Heusler MnCo2Sb | SevenNet-l3i5 (machine-learned potential) | enthalpy of formation: -0.15 eV/atom
cubic ordered Ga0.25Al0.75N (No. 215), P = 10 GPa | r2SCAN meta-GGA | min. optical phonon freq. at Γ (imag. as negative): 259.1 cm-1 | orientation-averaged phonon thermal conductivity at 300 K: 162.8 W m-1 K-1 | mean phonon thermal conductivity κph at 300 K, excluding phonon-isotope scattering: 173.3 W m-1 K-1
orthorhombic ordered Ta1.5Nb1.5Ir (No. 25) | DFT (PBEsol) (remark: without LO-TO splitting) | highest-frequency Γ mode without LO–TO splitting: 306 cm-1
tetragonal FrCdICl2 (No. 123) | DFT (PBEsol) | direction-averaged hole mass mh (harmonic mean): 0.664 m0 | G_VRH: 13.73 GPa | VRH-averaged elastic modulus E: 35.84 GPa | maximum zone-centre vibrational frequency of the computational cell: 184.8 cm-1 | polycrystalline Poisson's ratio ν (Hill average): 0.305 | longitudinal sound speed in the polycrystalline material: 3.013 km s⁻¹
tetragonal HfAuIn (No. 129) | r2SCAN meta-GGA | D_calc: 12.86 g/cm3 | mean NN distance: 2.920 Å | lattice constant a: 3.458 Å | lattice constant c: 10.59 Å | minimum distance from Au to any other atom: 2.858 Å
hexagonal Zr3C2S (No. 194) | MACE-MPA-0 (machine-learned potential) (remark: without LO-TO splitting) | highest-frequency Γ mode without LO–TO splitting: 548 cm-1
cubic ordered Ga0.25Al0.75As (No. 215), biaxially strained by -3% in the (001) plane | PET-OMat-S+D3(BJ) (machine-learned potential) | atomic volume: 22.1 Å3/atom
LuPb (Cmcm), on the lattice of ScPb | HISS (remark: without LO-TO splitting) | highest-frequency Γ mode without LO–TO splitting: 151 cm-1
NiAuTe (P4/nmm) | r2SCAN+rVV10 | calculated band gap Eg: 0.00 eV
tetragonal Mg2PbSiSb4 (No. 82), (001) in-plane biaxial strain of +1.6%, no out-of-plane cell relaxation | r2SCAN meta-GGA | calculated band gap Eg: 0.36 eV
trigonal In3Al3As2Sb4 (No. 156) | HSE06 hybrid DFT | atomic volume: 29.9 Å3/atom
4H-ZnS (P63mc), +2.4% biaxial strain in the (0001) plane | HSE06 hybrid DFT | calculated band gap Eg: 3.27 eV; vs expt.: unstrained ZnS (4H, P63mc): band gap 3.85 eV
SrZnWO5 (C2/c) | HISS | atomic volume: 13.5 Å3/atom
tetragonal MnAl (No. 123) | HSE06 hybrid DFT (remark: doubtful) | atomic volume: 14.9 Å3/atom
WAu2Ag (P4/mmm) | DFT (PBEsol) | enthalpy of formation: 0.18 eV/atom
orthorhombic CaGe (No. 63), biaxially strained by -1.5% in the (001) plane | HSE06 hybrid DFT | atomic volume: 24.3 Å3/atom
hexagonal ordered Mg0.5Zn0.5O (No. 187), ε_[1-100] = +1.6%, uniaxial | GLLB-SC | calculated direct gap Eg,dir: 3.744 eV; vs expt.: Mg0.5Zn0.5O (alloy, P63mc): band gap 4.5 eV (film)
AlB2-type BaGa2 (No. 191) | r2SCAN meta-GGA | enthalpy of formation: -0.58 eV/atom
Hf2W (I4/mmm) | r2SCAN meta-GGA | min. optical phonon freq. at Γ (imag. as negative): 101.2 cm-1
tetragonal YNi2Si2 (No. 139) | DFT (PBEsol) | D_calc: 5.987 g/cm3 | mean NN distance: 2.428 Å | lattice constant a: 3.925 Å | lattice constant c: 9.448 Å | Y-site bond length averaged over the 16 nearest neighbours: 3.048 Å; vs expt.: a = 3.959, c = 9.55 Å (diffraction)
hexagonal LaCu2Al3 (No. 191) | HSE06 hybrid DFT | enthalpy of formation: -0.50 eV/atom
orthorhombic CrFeB2 (No. 38) | MS-B86bl | enthalpy of formation: -0.37 eV/atom
orthorhombic Zn7S6Te (No. 44) | Stillinger-Weber (force field) | atomic volume: 21.2 Å3/atom
tetragonal PdSi2 (No. 140) | HSEsol | calculated band gap Eg: 0.00 eV